- Cd4MgSe4Te (Imm2): PET-OMat-S (machine-learned potential) bulk elastic modulus 42 GPa
- TiSi5C6 (P3m1): HISS electron band mass 1.00 mₑ
- CuGaSe2 (P-4m2): SevenNet-l3i5 (machine-learned potential) mean atomic volume 22.6 A^3/atom [lab value: CuGaSe2 (I-42d): volume 21.76 Å³/atom (293 K, diffraction)]
- Cs2KWF6 (Fm-3m): DFT (r2SCAN) mean atomic volume 19.4 A^3/atom
- Cd3Hg2S4Te (Imm2): PET-MAD-S 1.6 (machine-learned potential) bulk elastic modulus 53 GPa
- 2H-SiC (P63mc), started as wurtzite: GFN1-xTB (tight binding) theoretical smallest direct gap 4.221 eV [lab value: SiC (3C, F-43m): smallest direct gap 6.0 eV (298 K)]
- α-selenious anhydride, -1% (001) biaxial strain: r2SCAN+D3(BJ) mean atomic volume 14.4 A^3/atom [lab value: unstrained SeO2 (P42/mbc): volume 14.65 Å³/atom (173 K, diffraction)]
- NbWSi (Fmmm), at the lattice parameters of HfWSi: DFT (PBEsol) room-temperature resistivity 59.5 μΩ·cm
- LaN (P63/mmc): rSCAN density of states within about 0.2 eV of the Fermi energy 0.051 states/eV per atom
- TiCu4 (I4/m): EAM (force field) mean atomic volume 12.9 A^3/atom
- MgTiCu2 (Fm-3m): DFT-LDA density of states within about 0.2 eV of the Fermi energy 0.547 states/eV per atom, Fermi velocity averaged over the Fermi surface 3.957 10⁵ m/s
- BaAlAu2Zn (I-4m2): r2SCAN+SOC density of states within about 0.2 eV of the Fermi energy 0.455 states/eV per atom
- InAlSb2 (P-4m2), -1% (001) biaxial strain: DFT (r2SCAN) strain-induced change in total energy 1.511 meV atom⁻¹, ⟨σ_∥⟩ (tension positive) -0.777 GPa
- La2SeF2Cl2 (R-3m), +1.2% uniaxial strain parallel to [1-100]: DFT-LDA theoretical bandgap 2.47 eV
- Ba5SrB2P2O6 (P-6m2): MS-PBEl (remark: doubtful) hole eff. mass (directional harmonic avg.) 0.976 mₑ
- Sr2AuP (Fm-3m): DFT (r2SCAN) hole eff. mass (directional harmonic avg.) 0.188 mₑ